First-principles data

Compound & Symmetry & System & Method & Remark & Result & experiment \\
\hline
orthorhombic MnFe2Ni9 & Cmmm & +0.8% biaxial strain in the (001) plane & LDA & - & density of states within about 0.4 eV of the Fermi level 0.965 states/eV per atom; spin polarisation near the Fermi level -24.06 %; largest spin moment on one atom 3.014 μB & - \\
gallium telluride & - & 2D sheet, +1% uniaxial strain in its plane, at right angles to a shortest lattice vector & PBEsol & - & electron affinity 3.9 eV & - \\
TiVO4 & P21/m & -3% biaxial strain in the (100) plane & PBE & doubtful: the gap is so narrow that the bands may be inverted & hole mass (harmonic mean over directions) 4.367 m_e & - \\
rhombohedral ordered Ge0.75Si0.25O2 & R-3 & -1.6% uniaxial strain along [1-100] & rigid-ion Morse (force field) & - & volume 9 Å³/atom & - \\
monoclinic ordered Cd0.4Hg0.2Zn0.4S & Cm & +1% uniaxial strain along [010] & PET-MAD-S 1.6 (machine-learned potential) & - & volume 23 Å³/atom & - \\
Cs4BiNbBr12 & R-3m & - & PBEsol & - & computed smallest direct gap 0.539 eV & - \\
rhombohedral Ge2BiSbS5 & R3m & +0.8% uniaxial strain along [0001] & rev-vdW-DF2 & - & energy relative to the unstrained cell 0.113 meV/atom; uniaxial stress, positive in tension 0.278 GPa & - \\
Ga5AlAs5Sb & P3m1 & - & PBE & doubtful: it includes the strain energy of another functional's geometry & energy of formation -0.3 eV/atom & - \\
trigonal CrMoN2 & P3m1 & P3m1 order with 19% unlike pairs & MACE-MPA-0 (machine-learned potential) & - & volume 9 Å³/atom & - \\
rhombohedral CoAl3 & R-3m & - & EAM (force field) & doubtful: it relaxed to a cell whose proportions differ from the given one's by over 8% & elastic constant C44 36.13 GPa; Poisson's ratio (Hill average) 0.303; longitudinal speed of sound in a polycrystal 5.997 km/s; transverse speed of sound in a polycrystal 3.189 km/s; elastic Debye temperature 428.8 K & - \\
tetragonal ordered CoGe0.5Si2.5Pd & P4mm & - & PBEsol & - & density of states within about 0.2 eV of the Fermi level 0.527 states/eV per atom & - \\
rhombohedral ordered AsSbSe0.5Te2.5 & R3m & - & SevenNet-0+D3(BJ) (machine-learned potential) & - & energy of formation -0.1 eV/atom & - \\
zinc blende Si0.5Ge0.5 & F-43m & - & GFN1-xTB (tight binding) & - & energy relative to the Cm structure 2.00 meV/atom & - \\
tetragonal ScAu2 & I4/mmm & on the lattice of ScCu2 & PBE & - & density of states within about 0.2 eV of the Fermi level 0.287 states/eV per atom; mean Fermi velocity 6.269 10⁵ m/s & - \\
monoclinic CdHfSi2O7 & C2 & - & PBEsol & - & computed smallest direct gap 3.788 eV & - \\
trigonal SrGaSiH & P3m1 & - & PET-OMAD-S (machine-learned potential) & - & volume 18 Å³/atom & volume = 19.00 Å³/atom (diffraction) \\
half-Heusler YPdSb & - & - & PBEsol & - & bulk modulus 99 GPa & - \\
hexagonal ordered YIn0.5Ga0.5O3 & P-6m2 & -1% uniaxial strain along [11-20] & PBE0@PBE & - & computed band gap 4.7 eV & - \\
orthorhombic SrZrSi2 & Amm2 & - & PBEsol & - & energy of formation -0.5 eV/atom & - \\
fcc palladium & - & - & PBEsol & - & density of states within about 0.2 eV of the Fermi level 2.127 states/eV per atom; mean Fermi velocity 2.997 10⁵ m/s; shear modulus (Hill average) 53.13 GPa; Young's modulus (Hill average) 146.8 GPa; elastic constant C11 246.3 GPa; elastic constant C12 185.4 GPa & shear modulus = 50 GPa, Young's modulus = 113 GPa (fcc), C11 = 227.1 GPa (single crystal, 300 K), C12 = 174.15 GPa (single crystal, 220 K) \\
orthorhombic IrMoO4 & Cmmm & - & PBEsol+U & not the ground state & net moment 0.2 μB/atom & - \\
rhombohedral ordered In1.5Ga0.5O3 & R32 & R32 order with 50% unlike pairs & PBE & - & density 6.848 g/cm³; mean distance to the nearest neighbour 2.100 Å; lattice constant a 5.447 Å; lattice constant c 28.89 Å & - \\
tetragonal MoRuN & I-4m2 & at 8 GPa & r2SCAN & - & volume 11 Å³/atom & - \\
orthorhombic Ta6NbC7 & Immm & +1% biaxial strain in the (001) plane & r2SCAN & - & lattice constant a 3.185 Å; lattice constant b 4.514 Å; lattice constant c 21.98 Å; density 13.27 g/cm³; mean distance to the nearest neighbour 2.232 Å; shortest distance from C to its first shell of neighbours 2.223 Å & - \\
39R-silicon carbide & - & +2.25% uniaxial strain along [0001] & PBEsol & - & mean electron mass 0.49 m_e & unstrained SiC (α, P63mc): electron mass = 0.6 m_e (averaged effective mass) \\
rock salt titanium nitride & - & +1.5% uniaxial strain along [001] & PBEsol & - & computed band gap 0.0 eV & unstrained TiN (rock-salt (B1), Fm-3m): band gap = 0 eV (a metal, no gap) \\
hexagonal Pr3Co11B4 & P6/mmm & - & PBE & - & volume 12 Å³/atom & volume = 12.41 Å³/atom (diffraction) \\
Ta3NbO10 & Cm & -0.75% biaxial strain in the (100) plane & PBEsol & - & volume 14 Å³/atom & - \\
GeWO5 & Amm2 & - & PET-OMAD-S (machine-learned potential) & - & shear modulus (Hill average) 83.73 GPa; Young's modulus (Hill average) 219.1 GPa & - \\
gallium antimonide-I & - & - & LDA & - & bulk modulus 57 GPa & bulk modulus = 56.1 GPa (4-coordinated) \\
Au2GeS3 & Fdd2 & - & PBEsol & - & energy of formation -0.1 eV/atom & - \\
monoclinic Sn7C & Cm & - & r2SCAN & - & mean distance from the C site to its 4 nearest neighbours 2.356 Å & - \\